| crystal | space group | case | experiment | theory | remark | result |
|---|---|---|---|---|---|---|
| LaB4 | #127 | - | volume 11.21 Å³/atom (diffraction) | r2SCAN0 | - | volume 11 Å³ per atom |
| gadolinium gallium garnet (Ga5Gd3O12) | - | - | - | r2SCAN+D3 | - | formation energy -2.8 eV per atom |
| alpha-quartz GeO2 | P3121 | - | band gap 6.6 eV (hexagonal, quartz type) | vdW-DF-cx | - | calculated least direct gap 3.46 eV |
| α-Fe2SiO4 | - | - | - | r2SCAN0 | - | calculated least direct gap 4.37 eV |
| WCl4 | #12 | - | formation enthalpy -443 kJ/mol (298 K) | BLYP | - | formation energy -0.9 eV per atom |
| rock-salt VO | #225 | - | - | revPBE+D3 | - | spin moment of V 1.67 μB |
| eitelite Na2MgC2O6 | - | - | bulk modulus 68.6 GPa (single crystal, synchrotron single-crystal XRD in a diamond-anvil cell) | revTPSS | - | bulk modulus 66 GPa |
| Zr2Co | I4/mcm | - | - | r²SCAN | - | spin moment of Zr 0.00 μB; spin moment of Co 0.86 μB |
| SrB6 | #221 | - | band gap 1.15 eV (cubic hexaboride, single crystal, ARPES) | HSE06 | - | calculated band gap 0.5 eV |
| chalcopyrite GaAgTe2 | - | - | a = 6.301, c = 11.96 Å (chalcopyrite, 298 K) | optB88-vdW | - | lattice constant a 6.402 Å; lattice constant c 12.272 Å |
| pyrite-type PtAs2 | - | - | Debye temperature 325 K (approximate) | optB88-vdW | - | longitudinal speed of sound 4.88 km/s; transverse speed of sound 2.84 km/s; Debye temperature 351 K |
| Ni3TeO6 | #146 | - | volume 10.34 Å³/atom (diffraction) | revPBE | - | volume 11 Å³ per atom |
| GaTi2 | #194 | - | formation enthalpy -117 kJ/mol (give or take 0.015, by high-temperature direct synthesis calorimetry) | vdW-DF-cx | - | formation energy -0.4 eV per atom |
| antifluorite Be2B | - | - | a = 4.67 Å (cubic) | r2SCANh | - | lattice constant a 4.566 Å |
| TiOBr | #59 | - | - | BEEF-vdW | - | formation energy -2.1 eV per atom |
| L12 AuCu3 | #221 | - | volume 13.08 Å³/atom (diffraction) | vdW-DF3-opt2 | - | volume 13 Å³ per atom |
| Ag2VI3O11 | Pbca | - | - | HSE06, corrected for spin-orbit coupling | - | calculated band gap 2.7 eV |
| LaCsP4O12 | #4 | - | - | rVV10 | - | calculated band gap 4.9 eV |
| NbCuCs2Se4 | #70 | - | - | PBE+D3 | - | calculated least direct gap 2.01 eV |
| BaB6 | #221 | - | formation enthalpy -79.6 kcal/mol (298 K) | vdW-DF2 | - | formation energy -0.5 eV per atom |
| Al14Ca12O33 | #82 | - | - | PBE0 | - | volume 15 Å³ per atom |
| rock-salt NbC | - | - | - | HSE06 | the same as its TO mode, since it is a metal in this method | LO phonon at Γ 547 cm⁻¹ |
| hexagonal close-packed Tc | - | - | - | PBE+D3 | - | elastic constant C33 586 GPa; elastic constant C44 138 GPa; elastic constant C66 140 GPa |
| rock-salt YbTe | - | - | bulk modulus 46 GPa (powder, high-pressure X-ray diffraction) | B3LYP | - | bulk modulus 35 GPa |
| forsterite (Mg2SiO4) | #62 | - | - | RPBE | - | elastic constant C33 280 GPa; elastic constant C44 68.5 GPa; elastic constant C66 53.5 GPa |
| alpha-MgH2 | P42/mnm | - | volume 10.27 Å³/atom (diffraction) | AM05 | - | volume 10 Å³ per atom |
| Rb2AgVS4 | Fddd | on the r2SCAN+rVV10 structure | - | an optimally tuned hybrid with spin-orbit coupling | - | calculated band gap 3.2 eV |
| PdI2O6 | #61 | - | a = 5.839, b = 6.037, c = 15.071 Å (293 K, diffraction, on the paper's own axes) | PBEsol | - | lattice constant a 5.691 Å; lattice constant b 6.002 Å; lattice constant c 15.159 Å |
| cubic SrF2 | - | - | bulk modulus 74 GPa | BLYP | - | bulk modulus 62 GPa |
| delafossite CuInO2 | R-3m | - | a = 3.29, c = 17.39 Å (3-layer polytype, powder) | B3LYP | - | lattice constant a 3.352 Å; lattice constant c 17.454 Å |
| MoVO5 | #85 | - | band gap 1.6 eV (photoacoustic spectroscopy) | BLYP | - | calculated least direct gap 0.84 eV |
| TaCl5 | #12 | - | - | optB86b-vdW | - | lattice constant a 18.319 Å; lattice constant b 17.776 Å; lattice constant c 5.813 Å; cell angle β 90.50 degrees |